Computed values

| compound | symmetry | system | functional | remark | result | experiment |
|---|---|---|---|---|---|---|
| W3Ta2NbAl2 | Pm, no. 6 | - | PBEsol+DMFT | - | largest long-lived d-shell local moment in the paramagnetic state 0.122 μ_B; max. instantaneous d moment 1.721 μ_B; quasiparticle mass renormalisation 1.019 | - |
| CoI3 | C2/m, no. 12 | [010] axis strained uniaxially by -0.8% | HSE06 | - | theoretical minimum direct band gap 1.653 eV | - |
| tin monoselenide | Pm-3m, no. 221 | - | PET-MAD-S 1.6 (machine-learned potential) | - | volume 24.6 Å³/atom | SnSe (Fm-3m): volume 27.27 Å³/atom (diffraction) |
| Cr3Co | Pm-3n, no. 223 | [001] axis strained uniaxially by -1.6% | LDA | - | magnetic moment per atom 0.14 μ_B/atom | - |
| PtMo2Se2Te4 | P-6m2, no. 187 | - | r²SCAN+rVV10 | - | DOS near E_F (about ±0.2 eV) 0.357 states/eV per atom | - |
| In4B2P5Sb | P3m1, no. 156 | - | M06-SX | - | theoretical bandgap 0.00 eV | - |
| La3RhSe2 | I4/mmm | - | PBEsol+DMFT | - | largest long-lived d-shell local moment in the paramagnetic state 0.000 μ_B; max. instantaneous d moment 1.181 μ_B; quasiparticle mass renormalisation 1.012 | - |
| Ca3Al3Sn2SbO14 | P321 | - | mBJ | - | theoretical bandgap 4.64 eV | - |
| Ge5MoRh4 | P4/mmm, no. 123 | - | SCAN | doubtful: it includes the strain energy of another functional's geometry | heat of formation -0.26 eV atom⁻¹ | - |
| NaCl-type cesium fluoride | - | - | GW (G0W0 from PBEsol) | - | theoretical minimum direct band gap 8.672 eV | - |
| NiNb4 | C2/m | - | MACE-MPA-0 (machine-learned potential) | without LO-TO splitting | maximum zone-center phonon frequency (no LO-TO splitting) 199 cm^-1 | - |
| TlCuF3 | Pm-3m | - | sX-LDA | - | theoretical bandgap 0.00 eV | - |
| W2ZrPd4Ge2Si2 | Immm | - | r2SCAN | - | volume 15.5 Å³/atom | - |
| GdCdAsO | P4/nmm, no. 129 | same cell size and shape as GdZnAsO | PBEsol | - | magnetic moment per atom 1.75 μ_B/atom | - |
| W4IrPt3 | Fmm2 | - | r2SCAN | - | volume 15.2 Å³/atom | - |
| AgNiSn | F-43m, no. 216 | - | PBEsol | - | incompressibility 112 GPa | - |
| CsRbCdFeH6 | P3m1, no. 156 | same cell size and shape as CsRbMgFeH6 | r2SCAN | - | c33 183.1 GPa; c44 4.83 GPa; polycrystalline Poisson's ratio ν (Hill average) 0.298 | - |
| K2LaRuO6 | Fm-3m, no. 225 | - | BEEF-vdW | - | DOS near E_F (about ±0.2 eV) 0.549 states/eV per atom | - |
| Pt4Au3Sn | I4/mmm, no. 139 | - | HSE06 | - | theoretical bandgap 0.00 eV | - |
| LaCr2Si2 | I4/mmm, no. 139 | under uniaxial strain of +1.6% in the [110] direction, other dimensions fixed | BEEF-vdW | - | DOS near E_F (about ±0.2 eV) 0.562 states/eV per atom; largest on-site spin moment 2.387 μ_B | - |
| SnGe4Se3Te2 | I4mm, no. 107 | -1% (110) biaxial strain | PBEsol | - | volume 24.3 Å³/atom | - |
| Cu7Ni | Fm-3m | - | PBEsol | - | theoretical density 9.297 g/cm3; mean nearest-neighbour distance 2.514 Å; a 7.112 Å; avg. NN distance at the Ni site (12 neighbors) 2.514 Å | - |
| Al4N2AsSb | P3m1, no. 156 | - | WC | - | theoretical bandgap 0.00 eV | - |
| VS3 | Cmcm, no. 63 | - | PBEsol+DMFT | not the ground state | largest long-lived d-shell local moment in the paramagnetic state 0.576 μ_B; max. instantaneous d moment 1.855 μ_B; quasiparticle mass renormalisation 1.730 | - |